Computed values

NiTa2O6 (space group P42/mnm), (001) surface, 18.0 Å film by DFT-r2SCAN => VBM depth below vacuum 7.01 eV
ZrBi (space group P4/nmm), neutral carbon at an interstitial site (C$_{i}$), supercell of 32 atoms, under zirconium-rich conditions by DFT-HSE06 (remark: doubtful: it includes the strain energy of another functional's geometry) => ΔE$_{f}$ 1.26 eV
Pb$_{2}$SSe (space group Cm), neutral missing sulfur atom (v$_{S}$) (site 2 of 3), supercell size: 36 atoms by DFT-HSE06 => calculated widest band gap in the vicinity of the Fermi level 0.466 eV, calculated HOMO-LUMO gap 0.466 eV [expt.: undoped PbS0.5Se0.5 (alloy, Fm-3m): band gap 0.33 eV (300 K)]
AlN (space group P4$_{2}$/mnm) by DFT-PBEsol => volume per atom 10.9 A^3/atom [expt.: AlN (P63mc): volume 10.43 Å³/atom (diffraction)]